DFT results

formula, space group, system, method, remark, result, experimental value
B2 NiAl, Pm-3m, -, PBEsol, -, density of electronic states g(E) within roughly 0.4 eV on either side of the Fermi level 0.440 states/eV per atom; modulus of rigidity (Hill average) 80.68 GPa; Hill-averaged Young's modulus 209.6 GPa; elastic stiffness c11 227.3 GPa; elastic stiffness c12 146.6 GPa; elastic stiffness c44 127.8 GPa, "shear modulus = 71.5 GPa (polycrystal, 295 K), Young's modulus = 206 GPa (B2), C11 = 212 GPa (B2, single crystal, 298 K), C12 = 135.4 GPa (single crystal), C44 = 116 GPa"
TaCo5, "Cmmm, orthorhombic", -, PBEsol, -, density of electronic states g(E) within roughly 0.4 eV on either side of the Fermi level 1.123 states/eV per atom; spin polarization near the Fermi level -32.78 %; largest on-site spin moment 1.236 Bohr magnetons, -
NaLaVO4, "P4/nmm, tetragonal", -, PBEsol, not the ground state, density of electronic states g(E) within roughly 0.4 eV on either side of the Fermi level 0.473 states/eV per atom; spin polarization near the Fermi level 64.04 %; modulus of rigidity (Hill average) 49.17 GPa; Hill-averaged Young's modulus 130.1 GPa; elastic stiffness c11 197.6 GPa; elastic stiffness c12 90.19 GPa, -
Lu2BiTe, C2/m, -, r2SCAN, -, density of electronic states g(E) within roughly 0.4 eV on either side of the Fermi level 0.404 states/eV per atom; maximum zone-centre phonon frequency ω_max of the modelled cell 137.2 cm-1, -
Zr6Ti4CuAg, "I4/mmm, tetragonal", -, WC, -, density of electronic states g(E) within roughly 0.4 eV on either side of the Fermi level 1.188 states/eV per atom, -
Ta3B4, "Immm, orthorhombic", -, r2SCAN+SOC, -, density of electronic states g(E) within roughly 0.4 eV on either side of the Fermi level 0.258 states/eV per atom, -
WSi2C3, "P63mc, hexagonal", -, HSE06, -, density of electronic states g(E) within roughly 0.4 eV on either side of the Fermi level 0.220 states/eV per atom, -
V4CrMo5, "Amm2, orthorhombic", -, r2SCAN+rVV10, -, density of electronic states g(E) within roughly 0.4 eV on either side of the Fermi level 0.648 states/eV per atom; mixing enthalpy with respect to I4/mmm V2Cr3 and I4/mmm V2Mo3 21.32 meV atom⁻¹, -
LiSe3S5, "P1, triclinic", -, PBEsol+D3(BJ)+SOC, -, density of electronic states g(E) within roughly 0.4 eV on either side of the Fermi level 0.277 states/eV per atom, -
Sr2Pd2FeRuGe4, "C222, orthorhombic", -, vdW-DF2, -, density of electronic states g(E) within roughly 0.4 eV on either side of the Fermi level 0.679 states/eV per atom; spin polarization near the Fermi level -17.76 %, -
Ru4Hf3Si, "Im-3m, cubic", -, r2SCAN, -, density of electronic states g(E) within roughly 0.4 eV on either side of the Fermi level 0.135 states/eV per atom; modulus of rigidity (Hill average) 119.2 GPa; Hill-averaged Young's modulus 304.2 GPa; maximum zone-centre phonon frequency ω_max of the modelled cell 237.9 cm-1; mixing enthalpy with respect to Pm-3m RuSi and Pm-3m RuHf -7.450 meV atom⁻¹; ν_VRH 0.276, -
Y6Ge3Se2S, C2/m, +1.5% biaxial strain in the (001) plane, r2SCAN+D3(BJ)-ATM, -, density of electronic states g(E) within roughly 0.4 eV on either side of the Fermi level 0.202 states/eV per atom; strain energy Es 4.658 meV atom⁻¹; average in-plane stress (tensile positive) 2.027 GPa, -
HfV2Al2In2, "Imm2, orthorhombic", -, PBEsol, -, density of electronic states g(E) within roughly 0.4 eV on either side of the Fermi level 0.596 states/eV per atom; modulus of rigidity (Hill average) 70.58 GPa; Hill-averaged Young's modulus 178.7 GPa; maximum zone-centre phonon frequency ω_max of the modelled cell 359.6 cm-1; mixing enthalpy with respect to I4/mmm HfV2In4 and I4/mmm HfV2Al4 29.34 meV atom⁻¹; ν_VRH 0.266, -
ScCo2BSi, Fmm2, -, r2SCAN+rVV10, -, density of electronic states g(E) within roughly 0.4 eV on either side of the Fermi level 0.405 states/eV per atom, -
Ta2GaAl, C2, -, HSE06, -, density of electronic states g(E) within roughly 0.4 eV on either side of the Fermi level 0.334 states/eV per atom, -
Hf2AlC, "C2/m, monoclinic", -, PBEsol, -, density of electronic states g(E) within roughly 0.4 eV on either side of the Fermi level 0.329 states/eV per atom; maximum zone-centre phonon frequency ω_max of the modelled cell 637.6 cm-1, -
Ta2VCN2, "Ama2, orthorhombic", -, HISS+SOC, -, density of electronic states g(E) within roughly 0.4 eV on either side of the Fermi level 0.166 states/eV per atom, -
Cd2Y6Ga3Si, "I4mm, tetragonal", -, r2SCAN+SOC, -, density of electronic states g(E) within roughly 0.4 eV on either side of the Fermi level 0.536 states/eV per atom, -
Sc2Co3Ir3B4, "Cmmm, orthorhombic", -, PBEsol, -, "density of electronic states g(E) within roughly 0.4 eV on either side of the Fermi level 0.510 states/eV per atom; modulus of rigidity (Hill average) 127.5 GPa; Hill-averaged Young's modulus 328.1 GPa; maximum zone-centre phonon frequency ω_max of the modelled cell 813.4 cm-1; ν_VRH 0.287; speed of sound (longitudinal, polycrystalline) 6.310 km/s", -
Sr3TiAl2O9, P-3m1, +0.5% biaxial strain in the (0001) plane, rSCAN, -, density of electronic states g(E) within roughly 0.4 eV on either side of the Fermi level 0.542 states/eV per atom, -
Hf2Zr2Se3S2Te3, "Pm, monoclinic", -, HSE06+D3(BJ), -, density of electronic states g(E) within roughly 0.4 eV on either side of the Fermi level 0.105 states/eV per atom, -
FeGe, "Pm-3m, cubic", -, PBEsol+SOC, doubtful, density of electronic states g(E) within roughly 0.4 eV on either side of the Fermi level 0.618 states/eV per atom, -
Nb3VNi4, "I4mm, tetragonal", -, LDA, -, density of electronic states g(E) within roughly 0.4 eV on either side of the Fermi level 0.828 states/eV per atom, -
FeS, "P4/nmm, tetragonal", -, GAM, -, density of electronic states g(E) within roughly 0.4 eV on either side of the Fermi level 0.671 states/eV per atom, -